DFT results

With DFT-r2SCAN, we obtain for tetragonal Pd4Se [P-42_1c] (+2.4% uniaxial strain along [001]) (remark: without LO-TO splitting) a top zone-centre optical mode of 219 cm^-1.

Calculations on trigonal TiSnS2Se2 [P-3m1] (on the lattice of TiPtS2Se2) with r2SCAN+D3(BJ) (remark: without LO-TO splitting) yield a top zone-centre optical mode of 349 cm^-1.

With DFT-HSE06, we obtain for Ag2HgBr2I2 [P1] (remark: without LO-TO splitting) a top zone-centre optical mode of 141 cm^-1.

Calculations on HfTa2C2 [Immm] with DFT-r2SCAN (remark: without LO-TO splitting) yield a top zone-centre optical mode of 649 cm^-1.

Calculations on orthorhombic Mg3Y6Al2In [Immm] with PET-OMAD-S (machine-learned potential) (remark: without LO-TO splitting) yield a top zone-centre optical mode of 247 cm^-1.

Calculations on wurtzite BN (+0.5% biaxial strain in the (11-20) plane) with DFT-PBEsol (remark: without LO-TO splitting) yield a top zone-centre optical mode of 1110 cm^-1. As measured, unstrained BN (hexagonal, AA' stacking, P63/mmc) has a highest zone-centre phonon of 1366 cm⁻¹ (Raman spectroscopy).

With DFT-r2SCAN, we obtain for tetragonal Zn2SnS4 [I-4] (on the lattice of Zn2SnSe4) (remark: without LO-TO splitting) a top zone-centre optical mode of 317 cm^-1.

Calculations on RaCd2Sb2 [P-3m1] (at 4 GPa) with PET-MAD-S 1.6 (machine-learned potential) (remark: without LO-TO splitting) yield a top zone-centre optical mode of 156 cm^-1.

Calculations on cubic RhNiCuSn [F-43m] with DFT-PBEsol (remark: without LO-TO splitting) yield a top zone-centre optical mode of 219 cm^-1.

With DFT-PBEsol, we obtain for monoclinic InGa3SbAs3 [Pm] (remark: without LO-TO splitting) a top zone-centre optical mode of 254 cm^-1.

Calculations on orthorhombic HfGeSi2O8 [Immm] with DFT-PBEsol (remark: without LO-TO splitting) yield a top zone-centre optical mode of 915 cm^-1.

Calculations on monoclinic MgY2F8 [C2/m] with DFT-r2SCAN (remark: without LO-TO splitting) yield a top zone-centre optical mode of 606 cm^-1.

With MACE-MPA-0 (machine-learned potential), we obtain for tetragonal VMo2W3 [P4/mmm] (on the lattice of VNb2W3) (remark: without LO-TO splitting) a top zone-centre optical mode of 257 cm^-1.

With DFT-PBEsol, we obtain for NiAlAs [F-43m] (remark: without LO-TO splitting) a top zone-centre optical mode of 279 cm^-1.

Calculations on In4BiSb3 [P-43m] with DFT (LDA) (remark: without LO-TO splitting) yield a top zone-centre optical mode of 173 cm^-1.

With DFT-r2SCAN, we obtain for FePt2Ni [P4/mmm] (+0.5% biaxial strain in the (001) plane) (remark: without LO-TO splitting) a top zone-centre optical mode of 229 cm^-1.

Calculations on trigonal TiSn2S3Se3 [P3m1] with rVV10 (remark: without LO-TO splitting) yield a top zone-centre optical mode of 314 cm^-1.

With DFT-PBEsol, we obtain for cubic NbCoNiAl [F-43m] (-1% uniaxial strain along [111]) (remark: without LO-TO splitting) a top zone-centre optical mode of 327 cm^-1.

With DFT-HSE06, we obtain for orthorhombic TiNbRu3Ga [Amm2] (remark: without LO-TO splitting) a top zone-centre optical mode of 298 cm^-1.

Calculations on tetragonal Sc3Ni2Zn [P4/mmm] (-1.2% biaxial strain in the (100) plane) with DFT-HSE06 (remark: without LO-TO splitting) yield a top zone-centre optical mode of 277 cm^-1.

Calculations on orthorhombic Hf4AuZn [Cmmm] with DFT-HSE06 (remark: without LO-TO splitting) yield a top zone-centre optical mode of 167 cm^-1.

Calculations on cubic Cu2Si [Fm-3m] (on the lattice of Cu2Ge) with DFT (LDA) (remark: without LO-TO splitting) yield a top zone-centre optical mode of 306 cm^-1.

With SevenNet-l3i5 (machine-learned potential), we obtain for orthorhombic La2Pt4ZnAg3 [C222] (-2% biaxial strain in the (100) plane) (remark: without LO-TO splitting) a top zone-centre optical mode of 190 cm^-1.

With DFT-HSE06, we obtain for Ag2Cu2TiTe4 [I-42m] (remark: without LO-TO splitting) a top zone-centre optical mode of 277 cm^-1.

Calculations on cubic ZrAgCu4 [F-43m] with DFT-PBEsol (remark: without LO-TO splitting) yield a top zone-centre optical mode of 333 cm^-1.

Calculations on cubic YPd7 [Fm-3m] with DFT-HSE06 (remark: without LO-TO splitting) yield a top zone-centre optical mode of 198 cm^-1.

With SOGGA, we obtain for monoclinic Ag2Ga2Se3Te [C2] (remark: without LO-TO splitting) a top zone-centre optical mode of 236 cm^-1.

Calculations on 2H-NbSe2 [P6_3/mmc] with BEEF-vdW (remark: without LO-TO splitting) yield a top zone-centre optical mode of 286 cm^-1.

Calculations on tetragonal Ba2Al4Si3Ge [P-4m2] with DFT-PBEsol (remark: without LO-TO splitting) yield a top zone-centre optical mode of 342 cm^-1.

Calculations on orthorhombic Hf3PbO8 [Immm] (-3% biaxial strain in the (001) plane, other dimensions held) with DFT-PBEsol (remark: without LO-TO splitting) yield a top zone-centre optical mode of 833 cm^-1.

With DFT-PBEsol, we obtain for tetragonal ZrNbN2 [P4/mmm] (+2.25% shear strain between [110] and [001]) (remark: without LO-TO splitting) a top zone-centre optical mode of 533 cm^-1.

With PET-OMAD-S (machine-learned potential), we obtain for monoclinic PTeS [C2/m] (remark: without LO-TO splitting) a top zone-centre optical mode of 479 cm^-1.